Computed values

| crystal | space group | case | method | remark | result | lab value |
|---|---|---|---|---|---|---|
| CoNi3Ge2 | P3m1 | - | PBEsol+DMFT | - | largest lasting moment of a d shell in the paramagnet 0.331 μB; largest instantaneous moment of a d shell 1.444 μB; mass enhancement of the quasiparticles 1.437 | - |
| MgCdAgInS4 | Cm | +3.6% shear strain between [001] and [010] | DFT (PBEsol) | - | median energy of the optical transitions 5.153 eV; energy relative to the unstrained cell 1.530 meV/atom; shear stress 0.574 GPa | - |
| VSTe | I212121 | on the lattice of SnSTe | DFT (PBEsol) | - | density of states within about 0.2 eV of the Fermi level 0.811 states/eV per atom; spin polarisation near the Fermi level 99.98 %; largest spin moment on one atom 1.167 μB | - |
| HfAgF6 | P4/mmm | P4/mmm order with 33% unlike pairs | r2SCAN meta-GGA | doubtful: it includes the strain energy of another functional's geometry | energy relative to the Fm-3m order 70.51 meV/atom | - |
| C6H4F8N2O6 | P-1 | +0.8% biaxial strain in the (100) plane | HSE06+D3 | - | theoretical band gap 6.4 eV | - |
| Ba3CaTe2Se2 | Ima2 | - | HSE06 hybrid DFT | - | theoretical band gap 2.4 eV | - |
| CoAgAl | P3m1 | - | DFT (PBEsol) | - | theoretical band gap 0.0 eV | - |
| K4InBrCl4 | Cm | -2.4% biaxial strain in the (001) plane | r2SCAN meta-GGA | - | hole mass (harmonic mean over directions) 0.838 m_e; energy relative to the unstrained cell 4.759 meV/atom; mean in-plane stress, positive in tension -0.920 GPa | - |
| H2CoO2 | - | 2D form, spins up-up-down | DFT (PBEsol) | - | height between the outermost atoms 4.089 Å | - |
| RbInS2 | R-3m | - | PET-OMat-S (machine-learned potential) | - | volume 26 Å³/atom | RbInS2 (C2/c): volume = 29.33 Å³/atom (diffraction) |
| WMo3S2Se6 | P3m1 | - | r²SCAN+SOC | - | theoretical band gap 0.8 eV | - |
| HfGeO4 | Pmmn | - | PET-OMat-S (machine-learned potential) | - | volume 11 Å³/atom | HfGeO4 (I41/a): volume = 10.34 Å³/atom (diffraction) |